Simulation summary

Formula; Symmetry; System; experimental value; Method; Result
wurtzite HgSe; -; using the CdSe cell parameters; unstrained HgSe (F-43m): band gap 0.0 eV (zero-gap material); SCAN; calculated band gap 0.00 eV
NiAs-type NiSb; -; -2% (0001) biaxial strain; unstrained NiSb (P63/mmc): volume 17.28 Å³/atom (diffraction); MACE-MPA-0 (machine-learned potential); volume 17.3 Å³ per atom
WMo2NbSe8; Pmm2; -; -; r²SCAN+D3(BJ); density of states within about 0.4 eV of the Fermi level 0.304 states/eV per atom
Sn2NiAg5; Pm; (100) biaxial strain, ε∥ = +1%, ε⊥ = 0; -; DFT (PBE); density of states within about 0.2 eV of the Fermi level 0.415 states/eV per atom
NbPt2Se6; P-3m1; -; -; optB88-vdW; calculated band gap 0.00 eV
TiVMnFe; P4mm; -; -; DFT (PBEsol); "lattice constant a 2.881 Å; lattice constant c 5.788 Å; density 7.247 g/cm³; mean distance to the nearest neighbour 2.477 Å; shortest distance from Fe to its first shell of neighbours 2.488 Å; longest distance from Fe to its first shell of neighbours 3.002 Å"
double perovskite NbYBa2O6; -; -; volume 14.99 Å³/atom (diffraction); DFT (PBE); volume 15.4 Å³ per atom
SnSi4C5; I-4m2; -3% (100) biaxial strain; -; PET-OMAD-S (machine-learned potential); volume 10.8 Å³ per atom
Mg2STe; P3m1; -1% (11-20) biaxial strain; -; DFT (PBEsol); volume 27.2 Å³ per atom
Sn2GeSi; P3m1; at p = 4.5 GPa; -; hybrid DFT (HSE06); calculated smallest direct gap 0.425 eV
YLaO3; P3m1; +1% (0001) biaxial strain; -; DFT (PBE); "energy relative to the unstrained cell 2.269 meV/atom; mean in-plane stress, positive in tension 2.374 GPa"
VCoAgF6; Cmm2; -; -; PBE+U; magnetic moment 0.00 μB per atom